Calculated properties

crystal, space group, case, method, average volume per atom [Å^3/atom], lab value
Rb4In4As3P, P1, -, PBEsol, 31.8, -
SrEuAu4Sn4, P4mm, -, r2SCAN, 24.9, -
HfTa2Te6, C2/m, under 1 GPa, rev-vdW-DF2, 26.8, -
Co2Mo2Si3Ge, P4mm, -, PET-OMat-S (machine-learned potential), 12.9, -
Ti3Cu4, I4/mmm, -, LDA, 13.0, volume = 13.86 Å³/atom (diffraction)
MgZn2Te3, Cm, -, HSE06, 30.5, -
B19 VPt, Pmma, at 10 GPa, mBEEF, 13.2, VPt (P4/mmm) at ambient pressure: volume = 14.08 Å³/atom (diffraction)
MgHgZnS3, Imm2, -, r2SCAN, 22.6, -
NaScS2, P6_3/mmc, -, PET-OMAD-S (machine-learned potential), 19.9, -
zinc blende ZnO, -, -, PBEsol+D3, 11.8, ZnO (P63mc): volume = 11.80 Å³/atom (diffraction)
Ni4B3, Pnma, under 3 GPa, PET-OMAD-S (machine-learned potential), 8.1, Ni4B3 (Pnma) at ambient pressure: volume = 8.36 Å³/atom (diffraction)
KNa2VSe4, I-42m, -, PBEsol, 28.7, -
Sc4GeSe3, Cmmm, -, r2SCAN, 20.7, -
Nb2MoReS8, P3m1, -, rVV10, 19.3, -
ZrMnRh2, P4/mmm, -, r2SCAN, 15.9, -
Nb8Fe, Fmmm, under 4 GPa, GFN1-xTB (tight binding), 17.2, -